Computed values

Within optB88-vdW, SnS (P21/m) ((001) in-plane biaxial strain of +2%, no out-of-plane cell relaxation) is found to have a theoretical minimum vertical band gap of 0.909 eV. In the lab, unstrained SnS (Pnma) shows a smallest direct gap of 1.23 eV (20 K, photoreflectance).
Bi2O3 (P31c) (-3.6% biaxial strain parallel to (0001)) was studied in DSH, where its theoretical bandgap equals 2.37 eV. In experiments on Bi2O3 (phase not stated), the band gap is 2.8 eV (n-type electrode).